Computed values

1. Li-Pd-In compound Li$_{2}$PdIn [F$\bar{4}$3m, no. 216], ε_[111] = -2%, uniaxial: DFT-PBE volume 16.3 Å³/atom
2. γ-BrCu, (001)-plane biaxial strain: +2%: GFN1-xTB (tight binding) (remark: without LO-TO splitting) top optical phonon 168 cm-1; vs experiment: unstrained BrCu (F-43m): highest zone-centre phonon = 135 cm⁻¹ (77 K, inelastic neutron scattering)
3. Ba2ScTe3F [I4mm], at 3 GPa: DFT-PBE volume 33.3 Å³/atom
4. ordered In$_{0.5}$Ga$_{0.5}$Se [R3m, no. 160]: DFT (LDA) (remark: doubtful: the gap is so narrow that the bands may be inverted) mean electron mass 0.06 m_e
5. HfTiW4 [F-43m], +3% shear strain between [001] and [110]: DFT-r2SCAN calculated band gap 0.00 eV
6. Al$_{6}$As$_{5}$P [Cm, no. 8]: DFT-r2SCAN mean distance from the Al site to its 4 nearest neighbours 2.444 Å
7. Zr$_{3}$SnS$_{8}$ (zirconium tin sulfide), two-dimensional crystal: DFT-PBE energy of formation -1.22 eV/atom
8. CuAlTe$_{2}$ (copper aluminum telluride), two-dimensional crystal, ΔL/L$_{0}$ = +6% along the in-plane direction orthogonal to a shortest lattice vector, other dimensions clamped: optB88-vdW electron affinity 4.22 eV
9. Ni$_{7}$Si$_{4}$ (nickel silicide) [P$\bar{6}$m2, no. 187], (0001)-plane biaxial strain: +1%: DFT-PBEsol lattice constant a 3.860 Å, lattice constant c 9.641 Å, density 6.985 g/cm³, mean distance to the nearest neighbour 2.296 Å, shortest distance from Si to its first shell of neighbours 2.228 Å, longest distance from Si to its first shell of neighbours 2.541 Å
10. AlCu$_{2}$InO$_{4}$ (aluminum copper indium oxide) [P$\bar{3}$m1, no. 164], (0001)-plane biaxial strain: -0.8%: MACE-MPA-0+D3(BJ) (machine-learned potential) energy relative to the unstrained cell 1.057 meV/atom, mean in-plane stress, positive in tension -1.799 GPa
11. 2H-AlP: DFT-PBEsol volume 20.5 Å³/atom
12. Mo$_{3}$Fe$_{3}$AlGe (molybdenum iron aluminum germanide) [Pm, no. 6], (010) biaxial strain, ε$_{∥}$ = +2.4%, ε$_{⊥}$ = 0: DFT-PBE net moment 0.82 μB/atom
13. Sr$_{2}$ZrNbO$_{6}$ (strontium zirconium niobium oxide) [P4/mmm, no. 123], P = 8 GPa: DFT (LDA) volume 12.9 Å³/atom
14. CuVOSe [Pmm2]: DFT-PBEsol net moment 0.42 μB/atom
15. ordered Sn$_{0.25}$Si$_{0.75}$ [R3m, no. 160], (0001)-plane biaxial strain: +4.5%: DFT (LDA) volume 24.7 Å³/atom
16. MnNiAs2 [P-3m1], -3.6% biaxial strain in the (0001) plane: DFT-PBE (remark: not the ground state) strain normal to the (0001) plane 3.983 %